First-principles data

tetragonal Cu₃Co₆Se₈ (P4̄m2) was studied in r2SCAN, where its atomic volume equals 19.7 Å^3/atom.
NiAlO2(OH)2 (Pmc21) was studied in r²SCAN+U, where its atomic volume equals 7.6 Å^3/atom.
Within r2SCAN, rhombohedral CaScCF (R3̄m) is found to have an atomic volume of 15.3 Å^3/atom.
hexagonal FeCo₃Ni₂ (P6̄2m) was studied in r2SCAN, where its atomic volume equals 10.8 Å^3/atom.
Au7Sn2C (P-1) was studied in r2SCAN, where its atomic volume equals 19.2 Å^3/atom.
CuGa3O5 (Pnma) was studied in r2SCAN, where its atomic volume equals 10.8 Å^3/atom.
Ta5Mo2C5 (I4/mmm) was studied in r2SCAN, where its atomic volume equals 12.0 Å^3/atom.
Within r²SCAN+rVV10, monoclinic BaSnNbN₃ (P2₁/c) is found to have an atomic volume of 17.1 Å^3/atom.
monoclinic Ti₃C (C2/m) was studied in r2SCAN, where its atomic volume equals 14.5 Å^3/atom.
Within HSE06, Mg2AsN3 (Cmc21) is found to have an atomic volume of 11.9 Å^3/atom.
Within r²SCAN+rVV10, hexagonal SnGeSiS₆ (P6₃22) is found to have an atomic volume of 22.5 Å^3/atom.
monoclinic Cr₂SnBi₄ (P2₁/m) was studied in r²SCAN+rVV10, where its atomic volume equals 27.4 Å^3/atom.
Within r²SCAN+rVV10, tetragonal Cs₂ErInBr₂Cl₄ (P4/mnc) is found to have an atomic volume of 35.1 Å^3/atom.
monoclinic BiVSiO₆ (Pc) was studied in r²SCAN+rVV10, where its atomic volume equals 13.4 Å^3/atom.
triclinic PdZrO₃ (P1̄) was studied in r2SCAN, where its atomic volume equals 12.0 Å^3/atom.
hexagonal Nb₂MoTe₄ (P6₁) was studied in r²SCAN+rVV10, where its atomic volume equals 25.5 Å^3/atom.
Within r²SCAN+rVV10, Pb3O2 (P4/nmm) is found to have an atomic volume of 22.0 Å^3/atom.
Within r²SCAN+U, orthorhombic AuO (Pbam) is found to have an atomic volume of 16.5 Å^3/atom.
orthorhombic Rh₂GaAs (Pmn2₁) was studied in r2SCAN, where its atomic volume equals 15.1 Å^3/atom.
rhombohedral AlTi₂N₃ (R3m) was studied in r2SCAN, where its atomic volume equals 9.9 Å^3/atom.
Cu2CoSe3 (C2/m) was studied in r²SCAN+rVV10, where its atomic volume equals 18.3 Å^3/atom.
Within r2SCAN, monoclinic ZnNbF₆ (P2₁/c) is found to have an atomic volume of 11.4 Å^3/atom.
Within r²SCAN+rVV10, grumiplucite (Bi₂HgS₄) is found to have an atomic volume of 25.4 Å^3/atom. When it is measured, the volume is 25.32 Å³/atom (diffraction).
Within r²SCAN+U, monoclinic Ru₂VO₅ (P2₁/c) is found to have an atomic volume of 10.2 Å^3/atom.
CoSbO4 (P2/c) was studied in r²SCAN+U, where its atomic volume equals 12.2 Å^3/atom.
Within r2SCAN, SrCu2Sn2Bi4 (P21/m) is found to have an atomic volume of 28.3 Å^3/atom.
monoclinic AgNbSiS₄ (Pm) was studied in r²SCAN+rVV10, where its atomic volume equals 20.2 Å^3/atom.
MoRe4C3 (P-6m2) was studied in r2SCAN, where its atomic volume equals 11.2 Å^3/atom.
Within r²SCAN+rVV10, tetragonal indium(III) antimonide (P4₂/mnm) (spin-unpolarized) is found to have an atomic volume of 36.6 Å^3/atom. Experiment gives InSb (F-43m) a volume of 33.85 Å³/atom (diffraction).
Within r2SCAN, monoclinic BaGa₂MoS₆ (Pc) is found to have an atomic volume of 25.4 Å^3/atom.
Within r2SCAN, tetragonal YZnGaO₄ (P4/nbm) is found to have an atomic volume of 12.8 Å^3/atom.
triclinic V₂SiSe₅ (P1̄) was studied in r²SCAN+rVV10, where its atomic volume equals 22.2 Å^3/atom.